Computed values

Experiment gives IrGe (Pnma) a volume of 15.37 Å³/atom (diffraction). HSE06 hybrid DFT gives IrGe (Pnma) a mean atomic volume of 15.3 Å³/atom. r2SCAN0 predicts that Pd₂TeSeS₂ (P2₁) ((2,2) superlattice) has a calculated E_gap of 2.42 eV. GGA-PBEsol gives Y₂FeAg (P4/mmm) an electronic density of states near the Fermi level (within about 0.4 eV) of 0.750 states/eV per atom and a largest local spin magnetic moment μ_spin of 0.000 μB. HSE12s+SOC gives CdHgSeS (R3m) ((1,1) superlattice) a calculated E_gap of 0.00 eV. SevenNet-0 (machine-learned potential) predicts that LaYPt4Ga4 (P4mm) (1 + 1 superlattice) has an E_f of -0.98 eV/atom. MACE-MPA-0 (machine-learned potential) predicts that Sc₂CuAl₃ (P3m1) has a mean atomic volume of 17.8 Å³/atom. GGA-PBEsol predicts that GdRuPd (Imma) has an electronic density of states near the Fermi level (within about 0.4 eV) of 0.772 states/eV per atom, a spin polarization near the Fermi level of -4.54 % and a largest local spin magnetic moment μ_spin of 6.820 μB. HSE06 hybrid DFT gives NiSiGe (P4/mmm) (2 + 2 superlattice) an electronic density of states near the Fermi level (within about 0.4 eV) of 0.245 states/eV per atom, a polycrystalline shear modulus in the Voigt-Reuss-Hill approximation of 41.48 GPa, a polycrystalline Young's modulus (Hill) of 113.0 GPa, a Voigt-Reuss-Hill Poisson ratio ν_VRH of 0.362, a longitudinal acoustic velocity (polycrystalline average) of 5.548 km/s and a shear sound speed (polycrystalline) of 2.578 km/s.